Simulation summary

Formula & Space group & Case & Theory & Remark & Result & measured \\
\hline
Mg3ZrCu4 & R-3m & neutral Mg vacancy (8-fold site), 32-atom cell & DFT (r2SCAN) & - & density of electronic states g(E) within roughly 0.4 eV on either side of the Fermi level 0.461 states/eV per atom & - \\
tungsten ditelluride & P-6m2, no. 187 & - & DFT (r2SCAN) & doubtful & orientationally averaged effective hole mass (harmonic average) 0.588 m_0 & - \\
Zn2AuPd6 & - & slab cut parallel to the (010) plane, about 11 Å thick ({001} on the underlying tetragonal axes), with Cu for the outermost Pd & DFT-PBEsol & - & vacuum work function 4.48 eV & - \\
WTa5C6 & C2/m, no. 12 & - & MS1 & doubtful & density of electronic states g(E) within roughly 0.4 eV on either side of the Fermi level 0.347 states/eV per atom & - \\
Cu2CaSrAs2 & P-3m1, no. 164 & neutral Cu-on-As antisite defect, 24-atom cell & hybrid DFT (HSE06) & - & calculated energy gap between occupied and unoccupied states 0.000 eV & - \\
Zn2Rh2Mg & - & slab cut parallel to the (100) plane, about 14 Å thick (on the ordered crystal's own axes), with In for the outermost Zn & DFT-PBEsol & - & density of electronic states g(E) within roughly 0.2 eV on either side of the Fermi level 0.401 states/eV per atom & - \\
Cr3Si-type PtTi3 & - & W-for-Pt substitution, 1 in 8 & OFR2 & - & density of electronic states g(E) within roughly 0.4 eV on either side of the Fermi level 1.287 states/eV per atom & - \\
Al2Sc3YN6 & P-3m1, no. 164 & neutral Y vacancy defect, 48-atom cell & hybrid DFT (HSE06) & doubtful: the moment doesn't fit the electron count, so bands are partly filled on this k-mesh & calculated widest band gap in the vicinity of the Fermi level 1.094 eV; calculated energy gap between occupied and unoccupied states 0.000 eV; total magnetization of the cell 2.5 μB; maximum local spin moment 0.229 μB & - \\
(100)-oriented Zn3SSeTe surface & Imm2, no. 44 & 6.1 Å film & HSE06@PBE & - & ionization potential 5.83 eV & - \\
Pb4ZnNi2 & C2/m, no. 12 & - & HISS & - & density of electronic states g(E) within roughly 0.4 eV on either side of the Fermi level 0.339 states/eV per atom & - \\
(100)-oriented FeLaCN surface & P4/nmm, no. 129 & 9.0 Å film & MS1 & - & density of electronic states g(E) within roughly 0.2 eV on either side of the Fermi level 0.454 states/eV per atom & - \\
AlAg4Cu4 & Cm, no. 8 & - & PET-OMat-S (machine-learned potential) & - & ΔHf 0.02 eV per atom & - \\
indium phosphide & P42/mnm, no. 136 & - & PET-MAD-S 1.6 (machine-learned potential) & - & mean atomic volume 27.1 Å^3/atom & InP (F-43m): volume 25.03 Å³/atom (diffraction) \\
Bi8Ag3Ca4 & P-4m2, no. 115 & neutral Bi vacancy defect (site 1 of 4), 30-atom cell & DFT-PBEsol & - & mean outward NN displacement Δr around the defect -0.024 Å; maximum change in position of a host atom 0.662 Å & - \\
(010)-oriented HfBi2FeO6 surface & P21/c, no. 14 & 12.0 Å film & hybrid DFT (HSE06) & - & magnetic moment 0.40 μB/atom & - \\
BiCuCa & P63mc, no. 186 & - & DFT-PBEsol & - & ΔHf -0.50 eV per atom & - \\
Cd3PCl3 & Pm, no. 6 & Al-for-Cd substitution (site 2 of 3), 1 in 12 & r²SCAN+D3(BJ)-ATM & - & ΔE_sub 0.41 eV & - \\
Ga2Y2Se & R-3m, no. 166 & I-for-Se substitution, 1 in 7 & OFR2 & doubtful: it includes the strain energy of another functional's geometry & ΔE_sub 1.92 eV & - \\
Zr6VGa2 & - & (10-10) film, about 13 Å thick (on the ordered crystal's own axes) & hybrid DFT (HSE06) & - & vacuum work function 3.57 eV & - \\
PdAu6In2 & C2/m & (100) surface, 8.9 Å film & r²SCAN+SOC & doubtful: it includes the strain energy of another functional's geometry & E_surf 0.92 J m-2 & - \\
Al6In2As3Sb5 & R3m, no. 160 & neutral Sb vacancy defect (site 4 of 5), 48-atom cell & SOGGA & doubtful & total magnetization of the cell 0.280 μB; maximum local spin moment 0.012 μB & - \\
(100)-oriented Ni5O8 surface & C2/m, no. 12 & 13.5 Å film & DFT (r2SCAN) & not the ground state & E_surf 0.73 J m-2 & - \\
chalcopyrite cadmium silicon arsenide & - & - & DFT (LDA) & - & ΔHf -0.10 eV per atom & formation enthalpy -74.5 kJ/mol \\
Zr3Sc2N4 & P-3m1, no. 164 & - & DFT-PBEsol & without LO-TO splitting & maximum zone-center phonon frequency (no LO-TO splitting) 562 cm-1 & - \\
(100)-oriented AlZn2Sc2 surface & P4/mbm, no. 127 & 6.7 Å film & DFT-PBEsol & - & vacuum work function 3.35 eV & - \\
Na4Ag2PSb & Amm2 & - & HSE03+SOC & - & calculated widest band gap in the vicinity of the Fermi level 0.973 eV; calculated energy gap between occupied and unoccupied states 0.973 eV & - \\
(110)-oriented Sc3Se2S2 surface & C2/m, no. 12 & 7.0 Å film & WC & - & vacuum work function 4.00 eV & - \\
Sn4ZrS2Se8 & P3m1, no. 156 & P-for-Se substitution (site 5 of 8), 1 in 24 & HSE06+D3(BJ) & - & calculated widest band gap in the vicinity of the Fermi level 0.608 eV; calculated energy gap between occupied and unoccupied states 0.608 eV; total magnetization of the cell 1 μB; maximum local spin moment 0.298 μB & - \\
CoFe14Mn & Cmmm, no. 65 & neutral Fe vacancy defect (site 3 of 6), 32-atom cell, from the pure elements & MACE-MPA-0 (machine-learned potential) & - & E_form 2.02 eV & - \\
SnInAg14 & P4/mmm, no. 123 & neutral O at an interstitial site, 32-atom cell & DFT (r2SCAN) & - & density of electronic states g(E) within roughly 0.4 eV on either side of the Fermi level 0.261 states/eV per atom & - \\
(100)-oriented Ni2RhNb surface & Pmmn, no. 59 & 8.5 Å film & DFT (r2SCAN) & - & vacuum work function 4.99 eV & - \\
(110)-oriented AlPtRuTi surface & P4mm, no. 99 & 4.4 Å film & DFT (r2SCAN) & - & density of electronic states g(E) within roughly 0.2 eV on either side of the Fermi level 0.624 states/eV per atom & - \\